Calculated properties

cubic NbCo$_{2}$ (Fd$\bar{3}$m, #227) by DFT (r2SCAN) => DOS near E$_{F}$ (about ±0.4 eV) 1.437 states/eV per atom
SrAuSb (P-6m2) by DFT (PBEsol) => volume 27.4 Å³/atom [experimental value: SrAuSb (P63/mmc): volume = 27.40 Å³/atom (diffraction)]
trigonal HfZr$_{2}$S$_{6}$ (P$\bar{3}$1m, #162) by HSEsol (remark: doubtful: it includes the strain energy of another functional's geometry) => ΔH$_{mix}$ relative to HfS$_{2}$ (P$\bar{3}$m1) and ZrS$_{2}$ (P$\bar{3}$m1) 0.556 meV/atom
Ta2NbWRu2 (Cmmm), +3% uniaxial strain along [001] by DFT (PBEsol) => DOS near E$_{F}$ (about ±0.2 eV) 0.657 states/eV per atom, E$_{strain}$ 9.591 meV/atom, uniaxial stress (+ tensile, − compressive) 6.703 GPa
monoclinic InGaAt$_{6}$ (C2, #5) by HSE06+D3(BJ) => bulk modulus B$_{0}$ 18 GPa
Fe2CoGa (F-43m) by DFT-LDA => net magnetization 1.31 μB per atom [experimental value: Fe2CoGa (L2_1, Fm-3m): saturation moment per atom = 1.27 μB]
cubic NaLiAgP (F$\bar{4}$3m, #216) by DFT-LDA => lowest Γ-point phonon frequency excluding acoustic modes (imaginary reported as negative) 141.0 1/cm
orthorhombic GaAlSe$_{2}$ (Pnma, #62), in the unit cell of GaAlTe$_{2}$ by DFT (PBEsol) (remark: doubtful: a control may not isolate what it is meant to, or may not be quite as described) => theoretical energy gap 1.30 eV